First-principles data

Compound; Symmetry; System; Theory; Remark; Calculated band gap [eV]; observed
Rb2GeCl5Br; I4mm; -; DFT-HSE06; -; 3.08; -
Al5GaAg; P4/mmm; -; DFT-r2SCAN; -; 0.00; -
Sn2Si3Ge3; Cm; -; DFT-PBEsol; doubtful: the gap is so narrow that the bands may be crossed or inverted; 0.10; -
Al4S4TeSe; Imm2; -; LDA (VWN); -; 2.46; -
Bi3Mg4Cs; P4/mmm; -; SCAN0; -; 1.79; -
RuTeF; P3m1; -; DFT-HSE06; doubtful; 0.83; -
Ga3AlP2As2; P3m1; external pressure of 4 GPa; r²SCANh; -; 1.84; -
Y3Sb2S; P-3m1; -; DFT-HSE06; -; 0.00; -
Cu2Al2S2TeSe; Cm; -; r²SCAN+SOC; -; 0.49; -
AgGdO; P4/nmm; -; DFT-PBEsol; -; 0.00; -
TiCu2Au2S4; I-42m; constrained to the Ag2Cu2TiS4 lattice; evGW0@r²SCAN; -; 1.30; -
PdLaGe2Si; I4mm; +1% biaxial strain parallel to (100); HISS; -; 0.00; -
Ga3AlP2Sb2; Cmm2; -; B3LYP; -; 1.18; -
NaBr; P4_2/mnm; -; DD-PBE0; -; 7.70; NaBr (NaCl structure, Fm-3m): band gap 7.5 eV
BeTe; F-43m; -; r²SCAN0; -; 3.58; band gap 2.8 eV (indirect)
AgKCsSb; P2_1/m; -; DD-PBE0; -; 1.72; -
CaSrI2Br2; P-1; -; HSE12; -; 4.62; -
Co2LaSiAs; I4mm; -; DFT-r2SCAN; -; 0.00; -
In2BAs2Sb; Imm2; -; HISS+SOC; -; 0.96; -
r-BN; R3m; at 3 GPa; DD-r²SCANH; -; 6.16; BN (3-layer polytype, R3m) at ambient pressure: optical gap 5.95 eV (8 K, micro-photoluminescence)
Zn3CdMg2Te6; P3m1; ε_biax = +2.4% in the (0001) plane, all other strains zero; ωB97X; -; 5.91; -
InHf2N; R-3m; -; DFT-HSE06; -; 0.00; -
Ge3SeTe2; P3m1; -; DFT-HSE06; -; 0.77; -
Co4WMoTi6; I4/mmm; -; DFT-HSE06; -; 0.00; -
C15 NbCo2; Fd-3m; +3% uniaxial strain along [111], other dimensions held; DFT-PBEsol; -; 0.00; unstrained NbCo2 (MgCu2 type, Fd-3m): band gap 0 eV (a metal, no gap)
Ca2Al2Se5; P-3m1; -; GW (G0W0 from r²SCAN); -; 2.40; -
GaNaSe2O8; C2/m; constrained to the AgGaSe2O8 lattice; DFT-PBEsol; -; 2.63; -
LaTi2CoIr; Cmcm; -; BLYP; -; 0.00; -
Na2CsNbO4; I-42m; -; r²SCAN+D3(BJ); -; 4.58; -
SiGe; C2/c; -; DFT-r2SCAN; -; 0.73; Si0.5Ge0.5 (alloy, amorphous): optical gap 1.45 eV (film, hydrogenated a-Si,Ge:H, about 50 at.% Ge, glow discharge, Tauc plot)
InCuSr2O3S; P4/nmm; -; HISS+SOC; -; 2.75; band gap 2.29 eV (powder, diffuse reflectance)
Ag2SrSe2; I4/mmm; constrained to the SrAg2Te2 lattice; MN15-L; -; 0.66; -